Compound, Symmetry, System, experimental value, Functional, Remark, Highest-frequency Γ mode without LO–TO splitting [1/cm]
HfAuIn, F-43m, -, -, PET-MAD-S 1.6 (machine-learned potential), without LO-TO splitting, 161
LaInS2, Pmma, -, -, PBEsol, without LO-TO splitting, 222
MgMoN2, P63/mmc, under 12 GPa, -, PET-OMAD-S (machine-learned potential), without LO-TO splitting, 832
AgHg2BSe4, I-4, "(001) biaxial strain, ε = -1.6%", -, MACE-MPA-0 (machine-learned potential), without LO-TO splitting, 491
BaHfP2, R-3m, -, -, vdW-DF-C09, without LO-TO splitting, 322
Rb2KCl3, P-3m1, -, -, PBEsol, without LO-TO splitting, 168
Ga2SnGeSe2, R3m, -, -, r²SCAN+rVV10, without LO-TO splitting, 288
Ir2CuZn, P4mm, -, -, vdW-DF2, without LO-TO splitting, 182
YHfZn2, P4/mmm, -, -, SevenNet-0 (machine-learned potential), without LO-TO splitting, 127
Rh2AgZn3, P4/mmm, -, -, HSE06, without LO-TO splitting, 218
rhombohedral molybdenum(IV) sulfide, -, +2.4% shear deformation between [1-100] and [0001], "unstrained MoS2 (P63/mmc): highest zone-centre phonon = 470 cm⁻¹ (300 K, infrared reflectivity)", HSE06+D3, without LO-TO splitting, 495
Na2Li2BaP2, R-3m, -, -, WC, without LO-TO splitting, 372
CoNi5, P-6m2, -, -, EAM (force field), without LO-TO splitting, 311
MgAl2SnO6, R3, "under biaxial strain of +1.5% in the (0001) plane, other dimensions fixed", -, r2SCAN, without LO-TO splitting, 685
BaMgPd2Zn2, P-3m1, "(11-20) biaxial strain, ε = -0.5%", -, r2SCAN, without LO-TO splitting, 241
SnGe5C2, Cmm2, under 8 GPa, -, PET-OMat-S (machine-learned potential), doubtful: it relaxed to a cell whose proportions differ from the given one's by over 8%; without LO-TO splitting, 555